HgZn4S4Te (R3m) was studied in PET-MAD-S 1.6+D3(BJ) (machine-learned potential), where its volume per atom equals 22.1 Å³/atom. L12 CrPt3 (Pm-3m) was studied in WC, where its volume per atom equals 14.5 Å³/atom. In the lab, it shows a volume of 14.52 Å³/atom (diffraction). Within DFT-PBEsol, SrPt2Hg3 (P6/mmm) is found to have a volume per atom of 22.0 Å³/atom. Within HSE06+D3, TiP2O6F2 (P-3m1) is found to have a volume per atom of 12.9 Å³/atom. Within PET-OMAD-S (machine-learned potential), Sc3InYN5 (Imm2) is found to have a volume per atom of 12.1 Å³/atom. Within BLYP, MgIrGa (I4mm) is found to have a volume per atom of 16.3 Å³/atom. Ag2Al (Cmc21) was studied in DFT-r2SCAN, where its volume per atom equals 16.9 Å³/atom. CdHgZnS3 (P3m1) was studied in PET-MAD-S 1.6 (machine-learned potential), where its volume per atom equals 23.6 Å³/atom. PtMn3B2 (Fmm2) was studied in MACE-MPA-0 (machine-learned potential), where its volume per atom equals 10.0 Å³/atom. Ir3Si (I4/mcm) was studied in WC, where its volume per atom equals 13.7 Å³/atom. Within DFT-r2SCAN, GaAlNP (P2221) is found to have a volume per atom of 15.1 Å³/atom. Within HSE03, HfTiC (Pmn21) is found to have a volume per atom of 14.7 Å³/atom.